1. TiSi2, (001) surface slab, about 7 Å thick, with Al for the outermost Si: PBEsol mean distance to the nearest neighbour 2.535 Å, height between the outermost atoms 5.872 Å, distance from a replaced site to the nearest atom of the rest of the film 2.559 Å
2. GeBiSbTe4 (space group R3m): LDA volume 30.5 Å³/atom
3. ScInGaAlO6 (space group R3): HSE06 calculated band gap 4.73 eV
4. FeC2N2Te2 (space group C2/m): HSE06 calculated band gap 2.09 eV
5. B1 PbTe(1 1 0), 13.9 Å film: HSE06@PBE calculated smallest direct gap 1.330 eV; vs experimental value: bulk PbTe (rocksalt, Fm-3m): smallest direct gap 0.32 eV (300 K, direct)
6. WNbSi4 (space group Cmmm): PBEsol volume 13.9 Å³/atom
7. RuZrN2(11-20) (space group R-3m), 8.3 Å film: PBE calculated band gap 0.00 eV
8. MnNi2Ge2 (space group Cmcm): PBE (remark: doubtful) calculated band gap 0.00 eV
9. NbTaAsP(1 0 0) (space group Imm2), 5.0 Å film: optB88-vdW (remark: doubtful: it includes the strain energy of another functional's geometry) surface energy 2.51 J/m2
10. Sn2GeSi2CN8 (space group Pm): PBE (remark: doubtful: the cell and its end members may not have kept one structure) energy of mixing from Sn2GeSi3N8 and Sn2GeC3N8 in the Pm structure -4.703 meV/atom
11. NbHfO4(1 0 0) (space group Pmmn), 7.1 Å film: PBE ionization energy 3.21 eV
12. CdTeMoO6 (space group P-421m), sheet, 2 layers: HSE06@PBE calculated band gap 4.50 eV; vs experimental value: bulk CdTeMoO6 (tetragonal, P-421m): band gap 3.59 eV
13. PbGe2Si3C6 (space group P31m): PBEsol density 5.893 g/cm³, mean distance to the nearest neighbour 1.933 Å, lattice constant a 5.583 Å, lattice constant c 5.312 Å, mean distance from Ge to its 4 nearest neighbours 1.949 Å, mean distance from Pb to its 4 nearest neighbours 2.210 Å
14. Mg3P2 (space group P-3m1), (11-20) surface, 10.3 Å film: LAK (remark: doubtful: it includes the strain energy of another functional's geometry) surface energy 0.93 J/m2
15. Al8N5P3 (space group P3m1): PBE lattice constant a 3.395 Å, lattice constant c 22.28 Å
16. GeSi2 (space group P3m1), neutral antisite Si on the Ge sublattice (Si_Ge) (site 2 of 4), 36-atom cell, Si-rich: PBE (remark: doubtful: it includes the strain energy of another functional's geometry) defect formation energy -0.01 eV
17. Ga2NAs (space group P3m1): r²SCAN density of states within about 0.4 eV of the Fermi level 0.084 states/eV per atom
18. Ga3Ti(1 1 1) (space group Pm-3m), 6.8 Å film: PBEsol density of states within about 0.2 eV of the Fermi level 0.551 states/eV per atom
19. Zn6CdO7 (space group C2/m), neutral Zn vacancy (V_Zn) (site 2 of 3), 42-atom cell: PBE (remark: doubtful: the moment doesn't fit the electron count, so bands are partly filled on this k-mesh) net spin moment of the cell 1.68 μB, largest spin moment on one atom 0.109 μB
20. Ag5Cl3IBr (space group Imm2): PBEsol mean electron mass 0.21 m_e
21. ZnCd4S2Se3(1 0 0) (space group Imm2), 6.2 Å film: optB88-vdW electron affinity 4.12 eV
22. Si(0 0 1), 4.1 Å film, hydrogen-capped: HSE06 calculated band gap 3.14 eV; vs experimental value: bulk Si (diamond cubic, Fd-3m): band gap 1.17 eV (0 K, literature experimental gap versus temperature)
23. 2H-SiGe, neutral antisite Ge on the Si sublattice (Ge_Si), 36-atom cell: r²SCAN mean outward shift of the defect site's first shell of neighbours 0.038 Å, largest shift of a host atom 0.042 Å
24. Ga2CO (space group R3m), (11-20) surface, 6.6 Å film: PBEsol ionization energy 5.21 eV
25. YLa3O6 (space group P3m1), neutral O vacancy (V_O) (site 5 of 6), 40-atom cell, from the pure elements: vdW-DF2 (remark: doubtful: it includes the strain energy of another functional's geometry) defect formation energy 7.19 eV
26. B2 AlCo(1 1 0), 8.1 Å film: PBEsol work function 4.93 eV
27. Pt2GeSi (space group P4mm): PBEsol lowest optical phonon at the zone centre (negative if imaginary) 83.74 cm⁻¹
28. alpha-Tl(0001), 11.1 Å film: PBE mean distance to the nearest neighbour 3.394 Å, distance between the film's outermost nuclei 8.089 Å, shortest distance between two atoms 3.344 Å
29. cassiterite (SnO2), (0 0 1) surface plane, 6.4 Å film: HSE06@PBE electron affinity 5.86 eV; vs experimental value: SnO2 (P42/mnm): electron affinity 4.8 eV
30. HfMoN2 (space group P-6m2): MACE-MPA-0 (machine-learned potential) energy of formation -0.83 eV/atom
31. Au3Be4Mg (space group R3), neutral Au vacancy (V_Au), 32-atom cell: PBE mean outward shift of the defect site's first shell of neighbours -0.047 Å
32. 1T-HfS2 (space group P-3m1), sheet, 1 layer: HSE06 ionization energy 6.93 eV